First-principles data

HSE06 hybrid DFT gives Si4Sn (#44) a theoretical minimum direct energy gap of 0.964 eV. DFT (PBEsol) gives CdMgS3Sn (#156) (remark: doubtful) an average high-frequency dielectric constant of 11.14 and a direction-averaged n(0) of 3.338. SCAN+rVV10 gives GaPd2Si (#123) (remark: doubtful: it includes the strain energy of another functional's geometry) a formation energy per atom of -0.45 eV atom⁻¹. HSE06 hybrid DFT predicts that O2Sn (#62) has a lowest q = 0 optical phonon frequency ν_opt (minus sign if imaginary) of 90.17 cm-1. r2SCAN meta-GGA gives Al3RhS6 (#148) a lowest q = 0 optical phonon frequency ν_opt (minus sign if imaginary) of 155.4 cm-1, an average high-frequency dielectric constant of 9.593 and a direction-averaged n(0) of 3.097. r2SCAN meta-GGA predicts that Pt3Ru (#65) has a cell volume per atom of 14.8 Å³/atom. MS1 gives Al5P3AsSb (R3m) a theoretical minimum direct energy gap of 1.325 eV. r²SCAN0 gives cubic Mg2Si (+2% uniaxial deformation along [111], cell otherwise fixed) a theoretical minimum direct energy gap of 3.293 eV. As measured, unstrained Mg2Si (fluorite, Fm-3m) has a smallest direct gap of 2.1 eV (Γ15 to Γ1 transition, from optical spectra). MS2 predicts that TaZr2Si3C6 (P3m1) (remark: doubtful: the average over energy may be far from the value at the Fermi level itself, and can even change the other way) has a density of states within about 0.4 eV of the Fermi energy of 0.236 states/eV per atom. DFT (PBEsol) gives AlInP2 (#115) a lowest q = 0 optical phonon frequency ν_opt (minus sign if imaginary) of 59.71 cm-1, an average high-frequency dielectric constant of 9.535 and a direction-averaged n(0) of 3.088. Experiment gives AlInP2 (alloy, F-43m) a refractive index of 2.9251 (film, at 1735.21 nm, spectroscopic ellipsometry at 1.735 µm). DFT (PBEsol) gives AuCu2Ga3Sn3Zr3 (#2) an average bond length from Cu to its 12 closest atoms of 2.933 Å. DFT (PBEsol) predicts that Ag2InSScSe3 (#1) has a cell volume per atom of 26.0 Å³/atom.